Simulation summary

Within DFT-HSE06, tetragonal InAgCu2Sn8 (I4/mmm, no. 139) is found to have an energy of formation of 0.11 eV per atom.
tetragonal ordered CuIn0.5Al0.5Se2 (I-4, no. 82) was studied in DFT-HSE06, where its highest zone-centre vibration of the computed cell equals 349.0 cm⁻¹.
rhombohedral Pb3Sn2S4Se (R3m, no. 160) was studied in DFT-r2SCAN, where its energy of formation equals -0.57 eV per atom.
trigonal GaAl3N3As (P3m1, no. 156) (keeping the GaAl3N3Sb lattice) was studied in r2SCAN+rVV10, where its density of states within about 0.2 eV of the Fermi level equals 0.136 states/eV per atom.
Within TM, cubic Sr3GeO5 (P-43m, no. 215) is found to have a volume of 16.7 Å³ per atom.
Within DFT-PBEsol, cubic TaIrSi (F-43m, no. 216) is found to have a lowest optical phonon at the zone centre (negative if imaginary) of 201.6 cm⁻¹, a mean electronic relative permittivity of 17.87, a long-wavelength refractive index (mean over directions) of 4.228 and a birefringence (extraordinary less ordinary index) of 0.000.
trigonal CrTiSi3C5 (P3m1, no. 156) (biaxially strained by -0.5% in the (0001) plane) was studied in CHGNet 0.3.0 (machine-learned potential), where its volume equals 10.9 Å³ per atom.
Within DFT-r2SCAN, In2Ge2Ga2Te5Se (Amm2) is found to have a density of states within about 0.4 eV of the Fermi level of 0.360 states/eV per atom and a highest zone-centre vibration of the computed cell of 197.6 cm⁻¹.
chalcopyrite BeSiP2 was studied in PET-OMAD-S (machine-learned potential), where its volume equals 16.5 Å³ per atom.
tetragonal Nb4Mo (I4/m, no. 87) (biaxially strained by +0.5% in the (001) plane) was studied in DFT-HSE06, where its density of states within about 0.2 eV of the Fermi level equals 0.923 states/eV per atom.
orthorhombic W2CSi (Pmc2_1, no. 26) was studied in DFT-r2SCAN, where its density equals 13.45 g/cm³, its mean distance to the nearest neighbour equals 2.044 Å, its lattice constant a equals 2.950 Å, its lattice constant b equals 4.578 Å, its lattice constant c equals 7.455 Å and its mean distance from the W site to its first shell of neighbours equals 2.696 Å.
chalcopyrite ZnSiAs2 (I-42d, no. 122) was studied in r2SCAN+SOC, where its volume equals 21.5 Å³ per atom.
orthorhombic CsAuMgTe2 (Cmme, no. 67) (biaxially strained by -3% in the (010) plane) was studied in DFT-HSE06, where its lattice constant a equals 6.785 Å, its lattice constant b equals 15.83 Å, its lattice constant c equals 6.637 Å, its density equals 5.678 g/cm³, its mean distance to the nearest neighbour equals 2.904 Å and its shortest distance from Te to its first shell of neighbours equals 2.592 Å.
cubic ordered V3Ge0.5Si0.5 (Pm-3, no. 200) was studied in DFT-PBEsol, where its volume equals 12.8 Å³ per atom.
orthorhombic Rb2VCl3F (Immm, no. 71) (+2.4% strain along the [001] axis, no transverse cell relaxation) was studied in PBEsol+DMFT (remark: not the ground state), where its largest lasting moment of a d shell in the paramagnet equals 2.971 μB and its largest instantaneous moment of a d shell equals 3.021 μB.
Within MACE-MPA-0 (machine-learned potential), rhombohedral SrCu2Ga (R-3m, no. 166) is found to have a volume of 21.6 Å³ per atom. Measurements on it find a volume of 20.96 Å³/atom (diffraction).
Within DFT-PBEsol, monoclinic Pd2InF8 (C2/m, no. 12) (+1% strain along the [010] axis, no transverse cell relaxation) (remark: without LO-TO splitting) is found to have a top optical phonon of 578 cm⁻¹.
trigonal Mg2HgZn3Se6 (P3m1, no. 156) was studied in DFT-r2SCAN, where its density equals 5.092 g/cm³, its mean distance to the nearest neighbour equals 2.497 Å, its lattice constant a equals 4.127 Å, its lattice constant c equals 20.32 Å and its mean distance from the Se site to its 4 nearest neighbours equals 2.534 Å.
cubic Gd3CoSn (Pm-3m, no. 221) was studied in DFT-r2SCAN, where its lowest optical phonon at the zone centre (negative if imaginary) equals 58.72 cm⁻¹.
trigonal Ge3P4 (P31c, no. 159) was studied in DFT-PBEsol, where its highest zone-centre vibration of the computed cell equals 394.9 cm⁻¹.
tetragonal Hf2TaVC4 (I4/mmm, no. 139) was studied in DFT-r2SCAN, where its calculated band gap equals 0.00 eV.
Within DFT-HSE06, hexagonal NaTaSe2 (P-6m2, no. 187) is found to have a calculated band gap of 0.81 eV.
Within rev-vdW-DF2, monoclinic In2SnBi2 (C2/m, no. 12) (biaxially strained by +1% in the (100) plane) is found to have a volume of 31.3 Å³ per atom.
Within DFT-PBEsol, monoclinic Li2RbPSe3S (Cm, no. 8) is found to have a volume of 24.3 Å³ per atom.